First-principles data

With DFT (PBEsol), we obtain for TaRhNiLi [I-4m2, no. 119] a volume per atom of 13 Å³/atom. Calculations on Fe<sub>3</sub>N<sub>2</sub> [I4/mmm, no. 139] (+1.5% strain along [100], no Poisson relaxation) with WC (remark: not the ground state) yield a DOS within ~0.4 eV of E<sub>F</sub> of 1.177 states/eV per atom and a max. atomic spin moment m<sub>s</sub> of 2.460 μB. Calculations on MgCd<sub>2</sub>BeTe<sub>4</sub> [Pm, no. 6] with DFT (PBEsol) yield a directionally averaged hole effective mass (harmonic mean) of 0.296 mₑ, a Hill shear modulus of 16.09 GPa, an isotropic Young's modulus in the Voigt–Reuss–Hill (VRH) scheme of 42.87 GPa, a Poisson's ratio (Hill) of 0.332 and a polycrystalline longitudinal elastic wave velocity v<sub>l</sub> of 3.503 km/s. With HISS, we obtain for CrCo5 [P-62m] (on the lattice of CrIr5) a calculated band gap E<sub>g</sub> of 0.0 eV. With hybrid DFT (HSE06), we obtain for TiPt6Pd [P4/mmm] (+1% biaxial strain in the (001) plane) (remark: without LO-TO splitting) a highest Γ-point phonon frequency of 196 1/cm. Calculations on LaSI [R-3m] with rev-vdW-DF2 yield a volume per atom of 35 Å³/atom. Calculations on Sn<sub>4</sub>SiGe<sub>5</sub> [Cm, no. 8] with r2SCAN+rVV10 yield a volume per atom of 27 Å³/atom. With hybrid DFT (HSE06), we obtain for Hf4AgGaN2 [P-6m2] (remark: doubtful: it includes the strain energy of another functional's geometry) a heat of formation of -1.0 eV atom⁻¹. With DFT (r2SCAN), we obtain for Cs<sub>3</sub>TaO<sub>2</sub>S<sub>2</sub> [Imm2, no. 44] (remark: without LO-TO splitting) a highest Γ-point phonon frequency of 839 1/cm. With DFT (r2SCAN), we obtain for FeO [P4<sub>2</sub>/mmc, no. 131] (remark: not the ground state; doubtful: the cell isn't fully relaxed) a total magnetic moment per atom of 1.9 μB per atom. With vdW-DF-C09, we obtain for ZnCu<sub>3</sub>O<sub>4</sub> [Pm-3m, no. 221] a DOS within ~0.4 eV of E<sub>F</sub> of 0.536 states/eV per atom and a frequency of the highest optical mode at Γ in the computed cell of 483.4 1/cm. With hybrid DFT (HSE06), we obtain for Gd<sub>5</sub>YAg<sub>4</sub>Al<sub>2</sub> [I4/mmm, no. 139] a DOS within ~0.4 eV of E<sub>F</sub> of 0.573 states/eV per atom, a DOS spin polarization near E<sub>F</sub> of 21.38 %, a max. atomic spin moment m<sub>s</sub> of 7.254 μB and a mixing enthalpy with respect to P4/mmm Y<sub>3</sub>Ag<sub>2</sub>Al and P4/mmm Gd<sub>3</sub>Ag<sub>2</sub>Al of 0.073 meV per atom. With DFT (PBEsol), we obtain for NbGa [Cmcm, no. 63] (-1% (010) biaxial strain) an average v<sub>F</sub> of 4.608 10⁵ m/s, a ΔE vs. the undeformed cell of 3.424 meV per atom and a mean in-plane normal stress in the tension-positive convention of -3.416 GPa. With HSE06+D3(BJ), we obtain for PbMnBr<sub>2</sub>I<sub>2</sub> [C2/m, no. 12] a total magnetic moment per atom of 0.8 μB per atom. Calculations on Cs<sub>2</sub>LiAlCl<sub>6</sub> [Fm-3m, no. 225] (at the lattice parameters of Cs<sub>2</sub>LiScCl<sub>6</sub>) with GW (G0W0@HSE06) yield a calculated lowest direct bandgap of 6.998 eV. Calculations on Hf<sub>3</sub>P<sub>4</sub> [R-3m, no. 166] with HISS yield a volume per atom of 18 Å³/atom. With HISS+SOC, we obtain for TaNb3AsBi3 [Pmm2] a DOS within ~0.2 eV of E<sub>F</sub> of 0.175 states/eV per atom. With MACE-MPA-0 (machine-learned potential), we obtain for NiAu<sub>4</sub>Ag [P4/mmm, no. 123] a C44 of 40.64 GPa, a Poisson's ratio (Hill) of 0.393, a polycrystalline longitudinal elastic wave velocity v<sub>l</sub> of 3.224 km/s, a transverse elastic wave velocity in the polycrystal of 1.353 km/s and a Debye characteristic temperature from elastic data of 177.8 K. Calculations on La2Rh [R-3m] with PET-OMat-S (machine-learned potential) yield a C44 of 15.01 GPa, a Poisson's ratio (Hill) of 0.279, a polycrystalline longitudinal elastic wave velocity v<sub>l</sub> of 2.298 km/s, a transverse elastic wave velocity in the polycrystal of 1.272 km/s and a Debye characteristic temperature from elastic data of 132.0 K. Calculations on Sr<sub>2</sub>ZnPbS<sub>4</sub> [P2/m, no. 10] with hybrid DFT (HSE06) yield a calculated band gap E<sub>g</sub> of 2.3 eV. With DFT (r2SCAN), we obtain for Ti<sub>3</sub>NbPd<sub>8</sub> [Immm, no. 71] (remark: doubtful: the cell and its end members may not have kept one structure) a mixing enthalpy with respect to I4/mmm NbPd<sub>2</sub> and I4/mmm TiPd<sub>2</sub> of -8.300 meV per atom. With DFT (PBEsol), we obtain for RuPtCuAl [F-43m, no. 216] a calculated band gap E<sub>g</sub> of 0.0 eV. Calculations on TaNb<sub>3</sub>P<sub>4</sub> [Cm, no. 8] with DFT (r2SCAN) yield an a-axis length of 11.92 Å, a b-axis length of 3.337 Å, a length of lattice vector c of 6.666 Å, a density of 7.613 g/cm³, a mean nearest-neighbor separation of 2.536 Å and a lattice angle β of the conventional cell of 106.2 degrees. With hybrid DFT (HSE06), we obtain for 4H-ZnS [P63mc] (+1% uniaxial strain along [0001]) a volume per atom of 20 Å³/atom. In the lab, unstrained ZnS (4-layer polytype, P63mc) shows a volume of 19.81 Å³/atom (diffraction).